1. ZnGeN₂ (zinc germanium dinitride) in No. 14: HSE06 electronic permittivity 4.97, refractive index 2.23, birefringence 0.040, reflectance below the gap 0.145, electronic polarisability 6.50 Å³ per formula unit; vs expt.: ZnGeN2 (alloy, P63mc): refractive index 2.35 (film, at 632.8 nm, rutile prism coupling)
2. SbF₅ (antimony(V) fluoride) in No. 15: r2SCAN and r2SCAN+rVV10 static dielectric constant 5.5
3. O₁₂V₅ in No. 5: r2SCAN+U mean phonon frequency (V) 366 cm-1, mean phonon frequency (O) 429 cm-1
4. Br₆OSr₄ in No. 186: r2SCAN and r2SCAN+rVV10 (remark: signs depend on the cell's orientation) Pockels coefficient (r51) -0.58 pm/V, Pockels coefficient (r13) -0.27 pm/V, Pockels coefficient (r33) -0.10 pm/V
5. O₉Pb₃Ti₂Zr in No. 8, p-type transport: HSE06 + spin-orbit coupling Seebeck coefficient at 900 K (doping 1e+18 per cm³) 632 μV/K, Seebeck coefficient at 900 K (doping 1e+19 per cm³) 434 μV/K, Seebeck coefficient at 900 K (doping 1e+20 per cm³) 241 μV/K, Seebeck coefficient at 900 K (doping 1e+21 per cm³) 81 μV/K
6. LaWN3 in R3c: r2SCAN electron Frohlich coupling 0.991, electron polaron binding 71 meV, electron polaron mass 1.0 m_e, hole Frohlich coupling 1.27, hole polaron binding 92 meV, hole polaron mass 1.8 m_e
7. x-C2S in No. 14: r2SCAN (remark: without LO-TO splitting) highest zone-center phonon frequency 996 cm-1
8. HfNi₂Sb in No. 194: r2SCAN vibrational free energy (50 K) 27 meV/atom, vibrational free energy (100 K) 23 meV/atom, vibrational free energy (200 K) 2 meV/atom, vibrational free energy (298 K) -30 meV/atom, vibrational free energy (600 K) -171 meV/atom, vibrational free energy (1000 K) -418 meV/atom
9. HfMg₂N₄Ti in No. 10: r2SCAN + spin-orbit coupling (remark: The undoped crystal's own electrons and holes change the coefficient by 10 μV/K or more up to 10¹⁸ per cm³ at 900 K, and the second set's often at heavier doping and lower temperature too. Those values hang on the gap, and on giving electrons and holes the same relaxation time. r2SCAN usually makes a gap too narrow. HSE06 gives these bands a gap of 1.54 eV) undoped conductivity over relaxation time (600 K) 0.0011 ×10¹⁸ per Ω m s, undoped conductivity over relaxation time (900 K) 0.043 ×10¹⁸ per Ω m s
10. rhombohedral AgBiSe2 in R-3m, electrons: HSE06 + spin-orbit coupling Seebeck coefficient at 900 K (doping 1e+18 per cm³) 105 μV/K, Seebeck coefficient at 900 K (doping 1e+19 per cm³) -59 μV/K, Seebeck coefficient at 900 K (doping 1e+20 per cm³) -184 μV/K, Seebeck coefficient at 900 K (doping 1e+21 per cm³) -95 μV/K
11. weberite-type Na₂O₇Te₂, p-type transport: HSE06 + spin-orbit coupling Seebeck coefficient at 600 K (doping 1e+18 per cm³) 792 μV/K, Seebeck coefficient at 600 K (doping 1e+19 per cm³) 593 μV/K, Seebeck coefficient at 600 K (doping 1e+20 per cm³) 394 μV/K, Seebeck coefficient at 600 K (doping 1e+21 per cm³) 194 μV/K
12. LBO (LBO), n-type conduction: HSE06 + spin-orbit coupling highest power factor over relaxation time (300 K) 16 ×10¹⁰ W/(m K² s), highest power factor over relaxation time (600 K) 31 ×10¹⁰ W/(m K² s), highest power factor over relaxation time (900 K) 38 ×10¹⁰ W/(m K² s)